With MACE-MPA-0 (machine-learned potential), we obtain for SrAu2Al2 in I4/mmm a volume of 21.9 Å³ per atom.

Calculations on RbICl in No. 2 with MACE-MPA-0 (machine-learned potential) yield a volume of 44.2 Å³ per atom.

With r²SCAN+D3(BJ), we obtain for PtSSe in No. 12 a volume of 21.2 Å³ per atom.

Experimentally, TiS2 (C2/m) has a volume of 39.12 Å³/atom (diffraction). Calculations on cubic TiS2 in Fd-3m with DFT (LDA) yield a volume of 17.8 Å³ per atom.

With DFT-PBEsol, we obtain for BeZn2STeSe in C2 a volume of 21.1 Å³ per atom.

With SevenNet-0 (machine-learned potential), we obtain for V2MoMn in No. 123 a volume of 13.2 Å³ per atom.

Calculations on CaSn2 in No. 63 with DFT-HSE06 yield a volume of 27.6 Å³ per atom.

With rev-vdW-DF2, we obtain for TaWSe3Te in P3m1 a volume of 23.0 Å³ per atom.

With DFT-r2SCAN, we obtain for InGa3AlAs2Sb3 in Cm a volume of 27.4 Å³ per atom.

Calculations on ordered BeSe0.5Te0.5 in No. 122 ((100) in-plane biaxial strain of +2.25%) with DFT-PBEsol yield a volume of 19.8 Å³ per atom.

Calculations on CaYZn in No. 8 with DFT-r2SCAN yield a volume of 28.2 Å³ per atom.

With DFT-PBEsol, we obtain for Ag2InScSe3S in P1 a volume of 26.0 Å³ per atom.

With HSE03, we obtain for TaTiHf4Si4 in No. 83 a volume of 17.2 Å³ per atom.

With optB86b-vdW, we obtain for Li2GaBS4 in No. 82 a volume of 17.4 Å³ per atom.

With optPBE-vdW, we obtain for TaHfV2N4 in Pmm2 a volume of 10.2 Å³ per atom.

With HSE06+D3(BJ), we obtain for HfSSe in No. 156 (external pressure of 4 GPa) a volume of 20.6 Å³ per atom.

With DFT (LDA), we obtain for ordered Mg0.75Zn0.25O in No. 215 a volume of 11.4 Å³ per atom.

Calculations on Mo7Al in No. 65 with DFT-PBEsol yield a volume of 15.2 Å³ per atom.

Calculations on TlInZnSiTe4 in No. 23 (under uniaxial strain of +1.5% in the [100] direction) with DFT-r2SCAN yield a volume of 31.2 Å³ per atom.

Calculations on SiH3Br in No. 36 (external pressure of 3 GPa) with MACE-MPA-0+D3(BJ) (machine-learned potential) yield a volume of 14.3 Å³ per atom.

As measured, Zr3Hg (Pm-3n) has a volume of 21.48 Å³/atom (diffraction). Calculations on Cr3Si-type Zr3Hg with DFT (LDA) yield a volume of 20.4 Å³ per atom.

With optB88-vdW, we obtain for Cs2NaTaSe4 in No. 121 a volume of 35.4 Å³ per atom.

Experiment gives CrSb2 (Pnnm) a volume of 22.59 Å³/atom (diffraction). Calculations on CrSb2 in No. 140 with MACE-MPA-0 (machine-learned potential) yield a volume of 21.0 Å³ per atom.

Calculations on RbAuS2 in No. 127 with BEEF-vdW yield a volume of 28.5 Å³ per atom.